Simulation summary

* Ba2GdInTe5 (Cmc2_1, No. 36): PBE0 spin moment of Gd 7.04 μB
* LuFe2O4 (R-3m): PBEsol formation energy -2.01 eV/atom
* AlCl3 (C2/m): PBEsol formation energy -1.61 eV/atom [experiment: formation enthalpy = -704.2 kJ/mol, or -1.825 eV/atom (298.15 K)]
* C15 HfZn2 (Fd-3m): vdW-DF3-opt2 volume 16.0 Å³/atom [experiment: volume = 16.34 Å³/atom (diffraction)]
* corundum-type Ti2O3 (R-3c): B3LYP lattice constant a 5.225 Å, lattice constant c 13.661 Å [experiment: a = 5.158, c = 13.611 Å (corundum, 296 K)]
* rhombohedral B4C, structure from r2SCAN relaxation: HSE06 with spin-orbit coupling computed least direct gap 2.55 eV [experiment: band gap = 2.09 eV (boron carbide, exact stoichiometry not stated; later revised value)]
* CoS2 (Pa-3, No. 205): PBE+U isotropic shear modulus 38.7 GPa, isotropic Young's modulus 101 GPa, isotropic Poisson's ratio 0.310, elastic constant C11 114 GPa, elastic constant C12 76.2 GPa, elastic constant C13 76.2 GPa
* Mn5Si3-type Y5Si3: r²SCAN+rVV10 volume 24.6 Å³/atom
* Pd (Fm-3m): r²SCAN+rVV10 spin moment of Pd 0.44 μB
* Zn2MoO4(TeO3) (P2_1, No. 4), structure from r2SCAN relaxation: r²SCAN with its own U and V computed band gap 4.40 eV
* TbIG (Tb3Fe5O12): vdW-DF3-opt2 formation energy -2.37 eV/atom
* SnGeS3 (P21/c), on the r2SCAN+rVV10 structure: LC-ωPBE computed least direct gap 6.75 eV [experiment: band gap = 2.23 eV]
* wurtzite CdSe (P6_3mc, No. 186): r²SCAN+D4 isotropic shear modulus 14.6 GPa, isotropic Young's modulus 40.1 GPa, isotropic Poisson's ratio 0.374, elastic constant C11 73.6 GPa, elastic constant C12 45.8 GPa, elastic constant C13 38.8 GPa [experiment: shear modulus = 15 GPa (polycrystal, 298 K), Young's modulus = 42 GPa, Poisson's ratio = 0.37, C11 = 74.6 GPa, C12 = 45.2 GPa (single crystal, 298 K), C13 = 39.3 GPa (single crystal, 298 K)]
* α-As2Te3: HSE06+D3 computed band gap 0.54 eV [experiment: band gap = 1.0 eV (298 K)]
* half-Heusler HfCoSb: OFR2 isotropic shear modulus 90.0 GPa, isotropic Young's modulus 227 GPa, isotropic Poisson's ratio 0.260, elastic constant C11 302 GPa, elastic constant C12 84.6 GPa, elastic constant C13 84.6 GPa [experiment: Young's modulus = 192 GPa (half-Heusler, polycrystal, spark plasma sintered, PEM)]
* Fe2SiO4 (Pnma, No. 62): revPBE computed band gap 0.14 eV